Simulation summary

Task: estimate the optB88-vdW result for a SrPdTe(110) slab (I4_1md) (thickness t = 9.4 Å).
Answer: ionization potential 3.90 eV

Q: What does LDA give for Sb-site Se in U2SbN2 (P-3m1) (site fraction 1/6)?
A: The density of states within about 0.4 eV of the Fermi level is 1.910 states/eV per atom, the spin polarisation near the Fermi level is 51.66 %, the net spin moment of the cell is 16.06 μB and the largest spin moment on one atom is 1.072 μB.

Q: What does HSEsol give for a neutral vacancy on the In sublattice (10-fold site) in In10Sn4Bi (I4/m) (30 atoms per supercell) (remark: doubtful)?
A: The density of states within about 0.4 eV of the Fermi level is 0.332 states/eV per atom.

Q: What does HSE06 give for a V3Rh2Pt(110) slab (P4/mmm) (thickness t = 3.8 Å)?
A: The work function is 4.61 eV.

Task: estimate the PBEsol result for PtCu2 (P-3m1).
Answer: formation energy -0.08 eV per atom

Task: estimate the r2SCAN result for the (11-20) surface of SrCuAs (P-6m2) (4.2 Å film).
Answer: ionization potential 3.07 eV

Task: estimate the PBEsol result for Sc4GeS3 (I4/mmm) (remark: without LO-TO splitting).
Answer: highest zone-center phonon frequency 320 cm⁻¹

Q: What does DD-r²SCANH give for RbTlClBr (P4/mmm)?
A: The theoretical widest gap near the Fermi level is 5.010 eV and the theoretical gap between filled and empty levels is 5.010 eV.

Task: estimate the PBEsol result for neutral Li at an interstitial site in KBaVF6 (P3m1) (27 atoms per supercell).
Answer: net spin moment of the cell 7 μB and largest spin moment on one atom 1.860 μB

Q: What does PBEsol give for Ni7As2Te (I4/mmm) (remark: without LO-TO splitting)?
A: The highest zone-center phonon frequency is 290 cm⁻¹.

Q: What does r2SCAN give for scheelite-type YAsO4?
A: The bulk modulus is 161 GPa.
In experiments on it, the bulk modulus is 149 GPa (powder, 295 K, synchrotron XRD in a diamond-anvil cell).

Task: estimate the HSE06 result for HgIn2PbICl3 (Cm).
Answer: theoretical band gap 1.77 eV